ordered RhSn0.5Si0.5 [Pmmn]; DFT-r2SCAN; atomic volume 16.4 A^3/atom
N4Sc3Zr [Cmmm]; DFT-r2SCAN; root-mean-square Fermi speed ⟨v_F²⟩^(1/2) 8.62 10⁵ m/s; plasma frequency ωp along a 5.13 eV; b-axis plasma energy ħω_p 4.92 eV; intraband plasma frequency for c-axis polarisation 5.15 eV
ZrO2 [P42/nmc]; DFT-HSE06; theoretical electronic band gap 5.74 eV; vs measured: band gap 5.8 eV (tetragonal)
MgOSc2 [R-3m]; DFT-r2SCAN; mass density 3.13 g/cm^3; energy relative to the most stable decomposition products 60 meV/atom; cohesive energy (E_coh) 4.73 eV/atom; DOS at the Fermi level 0.63 per eV per atom
Ag2GaTe3 [Cc], (010) surface; r2SCAN+rVV10 (remark: perhaps lowered by a distortion); E_surf 0.38 J/m^2
MgO6V2 [P-1]; DFT-r2SCAN; formation enthalpy -2.66 eV/atom; vs measured: MgO6V2 (C2/m): formation enthalpy -2208.3 kJ/mol (298 K)
ordered In0.75Al0.25Sb [I-42m]; r2SCAN+rVV10; largest principal value of the r2SCAN BTE lattice thermal conductivity tensor at 300 K 12.10 W/mK
CaN2Zn2 [P-3m1]; r2SCAN, quasi-harmonic to first order; αc (300 K, r²SCAN) 17.2 ppm/°C
As4Ga4SZn [R3m], (11-20) surface; DFT-r2SCAN; E_surf 0.67 J/m^2
Lu2Te3 [Fddd]; DFT-r2SCAN; modulus of rigidity 25 GPa; elastic modulus (E) 62 GPa
BaCu2SnSe4 [Ama2]; DFT-HSE06; hole density-of-states effective mass (HSE06) 0.98 m_0; hole Fermi surface complexity factor (HSE06) 0.9; HSE06 hole effective mass along the lightest direction 0.71 m_0; largest principal hole effective mass (HSE06) 1.66 m_0; smallest HSE06 direct gap between the top two valence bands near the band edge 0.07 eV; assured valence-band Fermi surface complexity factor Nv*K* from HSE06 0.9
BeTe [F-43m], temperature: 300; DFT-PBEsol; phonon contribution to the thermal conductivity along c at 300 K (Peierls–Boltzmann equation, GGA-PBEsol) 84.52 W/mK
O12SnV4 [P-1]; DFT-HSE06; theoretical electronic band gap 4.01 eV
Ga4MgPt [I4/mcm]; r2SCAN+rVV10; mass density 7.93 g/cm^3; energy relative to the most stable decomposition products 50 meV/atom; cohesive energy (E_coh) 3.71 eV/atom; DOS at the Fermi level 0.28 per eV per atom
alpha-Fe2O3; r2SCAN+U; maximum magnetic moment on an individual atom 3.89 μB; saturation magnetization 0.00 T; ferromagnetic stabilization energy relative to the lowest competing magnetic order -254 meV per magnetic atom; vs measured: ordered moment 5 μB (α, corundum, for Fe, approximate, neutron diffraction), saturation magnetisation 0.00327 T (hematite (α), 297 K, weak moment from spin canting)
In2S8Zn5 [I-4m2], (100) surface; DFT-r2SCAN; IP 6.19 eV
AsCdGaS [R3m]; DFT-HSE06; formation enthalpy -0.60 eV/atom
ordered Ga0.75Al0.25Sb [P-43m], (100) surface; DFT-r2SCAN; E_surf 0.74 J/m^2
Sb2SnTe4 [R-3m]; Boltzmann equation in r2SCAN+rVV10; fraction of the phonon thermal conductivity carried by interband tunneling at 300 K (r2SCAN BTE) 19.65 %; average phonon linewidth-to-frequency ratio at 300 K from the Boltzmann transport equation with r2SCAN 3.83 %; BTE-calculated mean phonon thermal conductivity κph at 300 K using the r²SCAN functional 1.18 W/mK; vs measured: thermal conductivity 0.56 W/(m K) (320 K, less the electrons' part)
FeAl4Si [I4/mcm]; DFT-r2SCAN; net spin moment 0.00 μ_B/atom
C4LiN4Tl [P-43m]; DFT-HSE06; theoretical electronic band gap 7.69 eV
SmTaO4 [P2/c]; Boltzmann equation in r2SCAN; fraction of the phonon thermal conductivity carried by interband tunneling at 300 K (r2SCAN BTE) 4.00 %; anisotropy factor κ_lat(max)/κ_lat(min) at T = 300 K from the BTE with the r2SCAN meta-GGA 1.52; minimum over directions of the r2SCAN lattice thermal conductivity (LTC) at 300 K 5.79 W/mK; average phonon linewidth-to-frequency ratio at 300 K from the Boltzmann transport equation with r2SCAN 1.80 %; BTE-calculated mean phonon thermal conductivity κph at 300 K using the r²SCAN functional 7.42 W/mK
AuSnTe [Pca2_1]; r2SCAN, for the best-conducting or the mean polarisation (remark: above a zero of ε1 at 0.98 eV that is too damped to count); lowest plasmon energy (best-conducting or mean polarization) 14.72 eV
rhombohedral perovskite AlO3Pr, (12-32) surface; DFT-r2SCAN; E_surf 1.67 J/m^2
Ca3O6W [R-3]; r2SCAN+rVV10; theoretical electronic band gap 3.81 eV; vs measured: Ca3O6W (P21/c): band gap 3.6 eV (powder, diffuse reflectance)
Bi12O20Ru [I23]; DFT-HSE06; theoretical electronic band gap 2.08 eV
BiAlO3 [Pcca], temperature: 300, mass of: Al, mass: 69.7; Boltzmann equation in r2SCAN, with Al's mass set to 69.7; Tr(κph)/3 at T = 300 K from the phonon Boltzmann equation at the r2SCAN level, with one atomic species assigned a different mass 4.12 W/mK; largest principal value of the r2SCAN BTE lattice thermal conductivity tensor at 300 K with the mass of one element artificially altered 5.46 W/mK; κ_lat along the lowest-conductivity axis (T = 300 K, BTE, r²SCAN, mass of one atomic species changed) 2.61 W/mK; κL,max/κL,min at 300 K (r²SCAN, BTE, mass of one element modified) 2.09; r2SCAN BTE isotope-pure κph at T = 300 K, averaged over directions, with one element assigned a different mass 4.13 W/mK; mean fractional linewidth ⟨Γ/ω⟩ at T = 300 K from the phonon BTE (r2SCAN, one element assigned a different mass) 2.03 %
CaFeOSe [Pnma]; Boltzmann equation in r2SCAN (remark: without scattering by spins); anisotropy factor κ_lat(max)/κ_lat(min) at T = 300 K from the BTE with the r2SCAN meta-GGA 1.41; lattice thermal conductivity along the least conductive direction at 300 K (BTE, r2SCAN) 4.00 W/mK; isotropic average of the lattice thermal conductivity at 300 K at the r2SCAN level 4.9 W/mK
hexagonal FeInO3; r2SCAN+U; net spin moment 0.00 μ_B/atom
Bi2Te3 [R-3m]; Meep, on r2SCAN with the gap of HSE06; wire-grid PER at 193 nm 9.7 dB; wire-grid polarizer transmittance at 193 nm 25 %
O8RbV3 [P2_1/m], temperature: 300; DFT-HSE06; maximum directional lattice thermal conductivity κ_lat at T = 300 K (BTE with HSE06 force constants) 1.64 W/mK; mean lattice contribution to the thermal conductivity at 300 K with all elements monoisotopic (Boltzmann equation, HSE06) 1.19 W/mK; proportion of heat-carrying phonon scattering due to 4-phonon interactions at 300 K (Peierls-Boltzmann equation, HSE06 hybrid functional) 11.0 %; Λ50 at 300 K (phonon BTE, HSE06) 2.0 nm; aa component of the lattice thermal conductivity tensor at 300 K (phonon Boltzmann equation, DFT-HSE06) 1.62 W/mK; bb component of the lattice thermal conductivity tensor at 300 K (BTE with HSE06 force constants) 1.44 W/mK
211 MAX phase AlCV2; linear response in r2SCAN; electron-phonon coupling parameter λel-ph 0.36